rev-vdW-DF2 run on monoclinic IrGe2 in C2/m, neutral point defect V_Ge (site 2 of 3), 36-atom cell, Ge-rich growth conditions (remark: doubtful: it includes the strain energy of another functional's geometry) finished: formation energy E_f = 1.8 eV
r²SCAN+rVV10 run on rhombohedral HgMnRb2Cl6 in R-3, neutral point defect V_Rb, pure-element reservoirs, 30-atom supercell (remark: not the ground state) finished: formation energy E_f = 4.7 eV
r²SCAN run on tetragonal ZnBeS2 in P-4m2, point defect Cl_S, 1/16 substitution finished: length of lattice vector a = 3.617 Å, lattice parameter c = 5.209 Å, average distance from the impurity site to the 4 nearest atoms = 2.529 Å, volumetric strain based on volume per atom = 0.870 %
DFT-LDA run on monoclinic As2OSe2 in C2/m finished: calculated Eg = 0.7 eV
r²SCAN run on monoclinic Al4Cu3Ir4Mo in C2, (100) facet, 12.2 Å thick film finished: electron work function = 4.7 eV
GGA-PBEsol run on SrY2Al9 in R-3m, neutral Y interstitial, 48-atom cell finished: density of states within about 0.4 eV of the Fermi energy = 0.481 states/eV per atom
PET-OMat-S (machine-learned potential) run on orthorhombic La3GeS2 in Immm finished: average volume per atom = 27 Å³/atom
OFR2 run on 1T-niobium disulfide, point defect N_S, 1/18 substitution (remark: doubtful: it includes the strain energy of another functional's geometry) finished: substitutional energy = 0.6 eV
HSE run on KCrS2 in P-3m1, (10-10) surface, 9.3 Å film finished: largest single-site spin moment (m_max) = 3.109 μ_B
r²SCAN run on monoclinic Zr3Hf4N7 in C2/m, neutral point defect V_N (site 4 of 4), pure-element reservoirs, 42-atom supercell (remark: doubtful) finished: formation energy E_f = 3.6 eV
HSE06+D3(BJ) run on γ-gallium selenide finished: calculated largest gap near EF = 1.859 eV, calculated ε(lowest unoccupied) − ε(highest occupied) = 1.859 eV [experimental value: band gap = 2.1 eV (Photoluminescence)]
r²SCAN run on In4Rh2Ir, (10-11)-oriented film, ≈8-Å-thick layer with the outermost In substituted by Ga, indices in the ordered crystal's lattice basis finished: electron work function = 4.3 eV
HSE12s run on monoclinic Ni2Co2Ru in C2/m finished: calculated Eg = 0.0 eV
GGA-PBEsol run on zinc-blende GaN in F-43m, Br substituting for N, 1 in 16 (remark: doubtful: the moment doesn't fit the electron count, so bands are partly filled on this k-mesh) finished: net μ_spin per cell = 0.518 μ_B, largest single-site spin moment (m_max) = 0.016 μ_B
r²SCAN run on Al3AgY4, (110)-oriented film, thickness ~10 Å, Cd replacing the outermost Al atoms finished: electron work function = 3.5 eV
r²SCAN run on tetragonal Ru2NbTi in P4/mmm, vanadium on the Nb site, 1/8 substitution finished: length of lattice vector a = 3.058 Å, lattice parameter c = 12.78 Å, volumetric strain based on volume per atom = -0.805 %
r²SCAN run on HfTiSe3Te in Pm, sheet, 2 layers finished: density of states within about 0.2 eV of the Fermi energy = 0.204 states/eV per atom
SCAN+rVV10 run on Ga3Al5PAs7 in Pm, neutral As vacancy (site 7 of 7), 32-atom cell finished: largest single-site spin moment (m_max) = 0.131 μ_B
rVV10 run on hexagonal ZnKP in P63/mmc, (11-20) facet, 4.0 Å thick film finished: ionisation energy = 3.3 eV
DFT-LDA run on monoclinic Zn4Cd2S5Se in Cm, neutral point defect Cd_i, pure-element reservoirs, 36-atom supercell (remark: doubtful: it includes the strain energy of another functional's geometry) finished: formation energy E_f = 2.6 eV
HSE run on InGaAs2 in P-4m2, (100) surface, 18.7 Å film finished: electron affinity χ = 4.1 eV
optPBE-vdW run on AlZnZr2, (010)-oriented film, ≈8-Å-thick layer with the outermost Al substituted by Mg, indices in the ordered crystal's lattice basis finished: electron work function = 3.5 eV
GGA-PBEsol run on orthorhombic Y3Mg5 in Cmmm, neutral point defect Mg_i, 32 atoms/cell finished: density of states within about 0.4 eV of the Fermi energy = 0.800 states/eV per atom
GGA-PBEsol run on monoclinic NbTaScYO8 in P2 finished: calculated Eg = 3.7 eV
HSE run on rhombohedral AgPdLaMg in R3m, (11-20) facet, 4.6 Å thick film finished: calculated Eg = 0.0 eV
EAM (force field) run on orthorhombic WTi in Cmme, (110) facet, 7.7 Å thick film finished: surface formation energy = 2.2 J/m^2
r²SCAN run on ScInZnSe3 in Cmcm, neutral In-on-Zn antisite, 36-atom cell finished: mean outward relaxation of the nearest neighbours around the defect = 0.135 Å, maximum host-atom displacement = 0.209 Å
r²SCAN+SOC run on orthorhombic Ag2SrGeS4 in I222, (001) facet, 3.8 Å thick film finished: electron affinity χ = 3.5 eV
r²SCAN run on Y2CuGa in P4/mmm, Hg substituting for Ga, 1 in 8 finished: substitutional energy = 0.3 eV
WC run on orthorhombic SrZnO2 (strontium zinc oxide) in Cmcm finished: calculated Eg = 2.2 eV [experimental value: SrZnO2 (Pnma): band gap = 3.95 eV (nanostructure, optical absorption edge)]
HSE run on trigonal CoNbTe2 in P3m1 finished: calculated largest gap near EF = 0.849 eV, calculated ε(lowest unoccupied) − ε(highest occupied) = 0.849 eV
r²SCAN+SOC run on hexagonal Ga2Au3Ba in P6/mmm, neutral point defect H_i, 36 atoms/cell finished: density of states within about 0.4 eV of the Fermi energy = 0.387 states/eV per atom